Relaxed structures from a DFT study of cubic BN (F-43m) with Sn on 6.25% of the B sites (5.3×10²¹ cm⁻³); periodic array of neutral dopants, at the undoped r2SCAN lattice

They can include metastable forms, forms that only their symmetry keeps from distorting, and reference structures, such as a clean host or a free molecule. Many lattices were held, and may come from another functional.

A doped cell (SnB15N16, net moment 0.1 μB), relaxed in r2SCAN on the undoped crystal's lattice:
{"group": "I-43m", "cell": {"a": 7.219}, "sites": [["B", "6b", 0, 0, 0.5], ["B", "24g", 0.0044, 0.2574, 0.2574], ["N", "8c", 0.1509, 0.1509, 0.1509], ["N", "24g", 0.1204, 0.1204, 0.6252], ["Sn", "2a", 0, 0, 0]]}
